Crystal & Symmetry & System & Method & Remark & Result & experiment \\
\hline
HfTiSnS6 & P3m1 & - & DD-RSH-CAM & - & calculated widest gap near the Fermi level 1.467 eV; calculated gap between filled and empty levels 1.467 eV & - \\
Ca2NiTe4O10Cl2 & P-1 & Bi substituting for Te (4-fold site), 1 in 8 & DD-RSH-CAM & - & calculated widest gap near the Fermi level 2.749 eV; calculated gap between filled and empty levels 2.749 eV; net spin moment of the cell 3 μB; largest spin moment on one atom 1.839 μB & - \\
calcium titanate-type MgAl$_{2}$O$_{4}$ & - & substitutional Mn on the Mg site (MnMg), 1 in every 6 substituted & DFT-r2SCAN & - & calculated widest gap near the Fermi level 3.471 eV; calculated gap between filled and empty levels 3.471 eV & - \\
BeCd$_{3}$Te$_{4}$ & P-43m & substitutional Ga on the Cd site (GaCd), 1 in every 12 substituted & DFT-PBEsol & - & calculated widest gap near the Fermi level 0.913 eV; calculated gap between filled and empty levels 0.000 eV & - \\
ordered GeS$_{0.375}$Te$_{0.625}$ & Pm & - & DFT-HSE06 & - & calculated widest gap near the Fermi level 0.255 eV; calculated gap between filled and empty levels 0.255 eV & - \\
Ba2CoSi2O7 & C2/c & neutral H interstitial, 24-atom cell & PBE0 & - & calculated widest gap near the Fermi level 3.107 eV; calculated gap between filled and empty levels 3.107 eV; net spin moment of the cell 5 μB; largest spin moment on one atom 2.613 μB & - \\
CuGeF$_{6}$ & P-1 & - & DFT-HSE06 & doubtful & calculated widest gap near the Fermi level 4.591 eV & - \\
ordered Mg$_{0.5}$Cd$_{0.5}$Se & P3m1 & - & M05 & - & calculated widest gap near the Fermi level 3.275 eV; calculated gap between filled and empty levels 3.275 eV & - \\
Cu$_{2}$ZnSnSe$_{4}$ & I-42m & - & BEEF-vdW & - & calculated widest gap near the Fermi level 0.603 eV; calculated gap between filled and empty levels 0.000 eV & Cu2ZnSnSe4 (tetragonal, I-4): band gap 1.0 eV \\
Mg$_{2}$Cd$_{3}$S$_{4}$Se & Imm2 & substitutional P on the S site (PS) (site 2 of 4), 1 in every 20 substituted & r²SCANh & - & calculated widest gap near the Fermi level 1.582 eV; calculated gap between filled and empty levels 1.001 eV; net spin moment of the cell 1 μB; largest spin moment on one atom 0.433 μB & - \\
SnI$_{2}$O$_{6}$F$_{2}$ & P2$_{1}$ & neutral vacant I site (VI) (site 2 of 2), 44-atom supercell & HSE06+SOC & doubtful & calculated widest gap near the Fermi level 3.221 eV & undoped SnI2O6F2 (P21): band gap 4.08 eV \\
beta-B$_{3}$Si & - & substitutional Rh on the Si site (RhSi) (site 1 of 2), 1 in every 8 substituted & AM05 & doubtful: the moment doesn't fit the electron count, so bands are partly filled on this k-mesh & calculated widest gap near the Fermi level 0.322 eV; calculated gap between filled and empty levels 0.000 eV & undoped B3Si (Imma): band gap 2.0 eV (diffuse reflectance) \\
M-YTaO4 & C2/c & Te substituting for Ta, 1 in 4 & DFT-HSE06 & doubtful & calculated widest gap near the Fermi level 2.263 eV & undoped YTaO4 (C2/c): band gap 5.0 eV (transmittance) \\
double perovskite Ba$_{2}$ZnWO$_{6}$ & - & - & WC & - & calculated widest gap near the Fermi level 2.961 eV; calculated gap between filled and empty levels 2.961 eV & - \\
MgPbSnSe$_{3}$ & P3m1 & neutral Mg on the Sn site (MgSn), 54-atom supercell & HLE16 & - & calculated widest gap near the Fermi level 1.286 eV; calculated gap between filled and empty levels 1.286 eV & - \\
MgLa2TiO6 & P21/c & Br substituting for O (site 3 of 3), 1 in 24 & DFT-HSE06 & - & calculated widest gap near the Fermi level 3.242 eV; calculated gap between filled and empty levels 1.755 eV; net spin moment of the cell 1 μB; largest spin moment on one atom 0.692 μB & - \\